Calculated properties

wurtzite ZnO by TPSS => hole eff. mass (directional harmonic avg.) 0.481 m_0 [experiment: hole mass 0.59 m_e (wurtzite, single value)]
SnGe2O6 (space group C2, monoclinic), +1% (010) biaxial strain by PBE => CBM effective mass 0.42 m_0
MoSSe (space group P6_3mc, hexagonal), uniaxial strain ε = +0.8% along [1-100] by PBE+D3(BJ) => softest optical mode frequency at q = 0 (negative if unstable) 32.85 cm⁻¹
Zr2N2O (space group I4/mmm, tetragonal), under 1.5 GPa pressure by PBEsol => average volume per atom 17 A^3/atom
Pt (space group Fm-3m, cubic), under 6 GPa pressure by EAM (force field) => average volume per atom 15 A^3/atom [experiment: Pt (Fm-3m) at ambient pressure: volume 15.09 Å³/atom (diffraction)]
CdZnSi (space group P-6m2) by optB88-vdW => average volume per atom 20 A^3/atom
MAX-phase Ti2AlN, -1% (10-10) biaxial strain by PBEsol => DOS near E_F (about ±0.2 eV) 0.454 states/eV per atom, E_strain 2.950 meV per atom, mean biaxial stress (tension positive) -3.798 GPa
TiS2 (space group P-3m1, trigonal), +0.5% (0001) biaxial strain by r²SCAN (remark: doubtful) => DOS near E_F (about ±0.2 eV) 0.081 states/eV per atom
TaTi3Si3Ge (space group Pm) by PBEsol => cell length a 4.416 angstrom, unit-cell edge length b 3.579 angstrom, cell parameter along the c axis 7.512 angstrom, ρ 6.733 g/cm³, avg. NN distance r_NN 2.574 angstrom, cell angle beta (conventional cell) 90.15 °
Li4SrCS (space group P-6m2, hexagonal) by PBEsol (remark: doubtful: the gap is so narrow that the bands may be inverted) => hole eff. mass (directional harmonic avg.) 0.708 m_0
CuPt-ordered InGaAs2 by MACE-MPA-0 (machine-learned potential) => Hill-averaged shear modulus G_H 22.91 GPa, Hill-averaged Young's modulus 60.10 GPa, elastic stiffness constant C11 89.17 GPa, elastic stiffness constant C12 36.63 GPa, elastic stiffness constant C13 30.63 GPa, elastic stiffness constant C33 105.2 GPa
β-SrSi2 (space group I41/amd), +0.75% biaxial strain in the (001) plane by PBEsol => strain perpendicular to the (001) plane -0.269 %
NaMnO2 (space group P2/c), -1.6% biaxial strain in the (010) plane by SevenNet-l3i5+D3(BJ) (machine-learned potential) => average volume per atom 11 A^3/atom [experiment: unstrained NaMnO2 (C2/m): volume 10.70 Å³/atom (diffraction)]
Cs2NaYCl6 (space group P4/mmm, tetragonal), 33% unlike-species pairs, P4/mmm ordering by rSCAN => calculated band-gap energy 2.9 eV
Ge5Si (space group P3m1), at 0.5 GPa by PET-OMat-S (machine-learned potential) (remark: without LO-TO splitting) => maximum zone-center phonon frequency (no LO-TO splitting) 382 cm⁻¹
KBiO2 (space group R-3m, rhombohedral), under 5 GPa pressure by PBEsol (remark: doubtful) => hole eff. mass (directional harmonic avg.) 2.061 m_0
InSe (space group R3m, rhombohedral) by PBE+D3(BJ) => average volume per atom 29 A^3/atom
ScInO3 (space group R3c, rhombohedral), -1% (10-10) biaxial strain by HSEsol => calculated min. direct gap 4.392 eV
MnCoPd3Fe3 (space group Pmm2, orthorhombic) by PW91 => magnetic moment 1.9 μB/atom
MgGeO2 (space group P4mm, tetragonal), under 6 GPa pressure by rev-vdW-DF2 => calculated band-gap energy 1.2 eV
Ba3Ni4Si16 (space group I4/mmm) by PBE => average volume per atom 18 A^3/atom
In4AlAs2Sb3 (space group R3m, rhombohedral) by PET-OMAD-S+D3(BJ) (machine-learned potential) => E_f 0.0 eV atom⁻¹
FeCoB2 (space group Pmn2_1, orthorhombic) by PBEsol => E_f -0.5 eV atom⁻¹
Mg4SiGe (space group P4/mmm, tetragonal), uniaxial strain ε = +1.5% along [100] by PET-MAD-S 1.6+D3(BJ) (machine-learned potential) => E_strain 1.599 meV per atom, longitudinal stress in uniaxial tension (+) or compression (−) 1.650 GPa